DFT results

## Mg3HgS4 in P-43m, at a pressure of 2 GPa
PBEsol results
remark: without LO-TO splitting
highest optical phonon frequency at Γ: 365 1/cm

## NaAgAl2S4 in I-4, -2% (001) biaxial strain
PBEsol results
remark: without LO-TO splitting
highest optical phonon frequency at Γ: 438 1/cm

## Ta3Nb4 in I4/mmm, -1.6% (001) biaxial strain
PBEsol results
remark: without LO-TO splitting
highest optical phonon frequency at Γ: 209 1/cm

## TaTi2Ru in P4/mmm
PBEsol results
remark: without LO-TO splitting
highest optical phonon frequency at Γ: 308 1/cm

## Tl2PdHgCl6 in C2/m, +3% shear strain between [001] and [010]
PBEsol results
remark: without LO-TO splitting
highest optical phonon frequency at Γ: 352 1/cm

## In3NbTe2 in I4/mmm
MACE-MPA-0 (machine-learned potential) results
remark: doubtful: it relaxed to a cell whose proportions differ from the given one's by over 8%; without LO-TO splitting
highest optical phonon frequency at Γ: 220 1/cm

## ZrSn3S8 in R-3m
PET-MAD-S 1.6 (machine-learned potential) results
remark: without LO-TO splitting
highest optical phonon frequency at Γ: 332 1/cm

## ZrSnO4 in Cmmm, at a pressure of 8 GPa
optB88-vdW results
remark: without LO-TO splitting
highest optical phonon frequency at Γ: 786 1/cm

## SiGe in P63mc, +1% biaxial strain in the (10-10) plane
PBE0-1/3 results
remark: without LO-TO splitting
highest optical phonon frequency at Γ: 427 1/cm
measured: Si0.5Ge0.5 (diamond-type random alloy, Fd-3m): highest zone-centre phonon = 490 cm⁻¹ (film, 300 K, Raman scattering)

## BiSbIn2O6 in Pmn21
r2SCAN results
remark: without LO-TO splitting
highest optical phonon frequency at Γ: 571 1/cm

## CsBrF2 in R-3m
r2SCAN results
remark: without LO-TO splitting
highest optical phonon frequency at Γ: 449 1/cm

## strontium oxide in P63/mmc
PBEsol results
remark: without LO-TO splitting
highest optical phonon frequency at Γ: 317 1/cm
measured: SrO (Fm-3m): highest zone-centre phonon = 224 cm⁻¹

## Cs3Au2Br in Immm, at a pressure of 4 GPa
PBEsol results
remark: without LO-TO splitting
highest optical phonon frequency at Γ: 132 1/cm

## NaLa2C3O9F in P-6m2
SevenNet-l3i5 (machine-learned potential) results
remark: without LO-TO splitting
highest optical phonon frequency at Γ: 1460 1/cm

## Zr6RhSn in Pm-3
PET-OMat-S (machine-learned potential) results
remark: without LO-TO splitting
highest optical phonon frequency at Γ: 233 1/cm

## ditantalum silicide in I4/mcm
SevenNet-l3i5 (machine-learned potential) results
remark: without LO-TO splitting
highest optical phonon frequency at Γ: 392 1/cm